DFT results

When Cs5Co3O8 (C2) is calculated with r²SCAN+U, the volume is 21.4 Å^3/atom.
We ran DFT-r2SCAN on Sr2BN2(N3) (P4/mmm, #123) and found that its volume is 16.0 Å^3/atom.
In experiments on CdGa2Te4 (I-4), the volume is 31.32 Å³/atom (diffraction). When defect chalcopyrite CdGa2Te4 (I-4, #82) is calculated with DFT-r2SCAN, the volume is 32.8 Å^3/atom.
We ran r²SCAN+U on Pb4MnO5 (Cmcm, #63) and found that its volume is 26.4 Å^3/atom.
When Th2GeSiF16 (Pm, #6) is calculated with r²SCAN+rVV10, the volume is 14.5 Å^3/atom.
We ran DFT-r2SCAN on SrIrZn2 (Cmcm) (no spin) and found that its volume is 21.4 Å^3/atom.
We ran DFT-r2SCAN on CaLu3Ni2Ge6 (P6/mmm, #191) and found that its volume is 19.1 Å^3/atom.
We ran HSEsol on Mg2ZnP2 (Cm, #8) and found that its volume is 18.1 Å^3/atom.
We ran DFT-r2SCAN on NaMgFe2O4 (R-3m, #166) and found that its volume is 10.1 Å^3/atom.
When Mn3FeB4 (Imm2, #44) is calculated with DFT-PBE, the volume is 8.2 Å^3/atom.
When LiNbI2Br4 (P1, #1) is calculated with HSEsol, the volume is 31.8 Å^3/atom.
When Mg2CdSb2 (Cm, #8) is calculated with r²SCAN+rVV10, the volume is 26.3 Å^3/atom.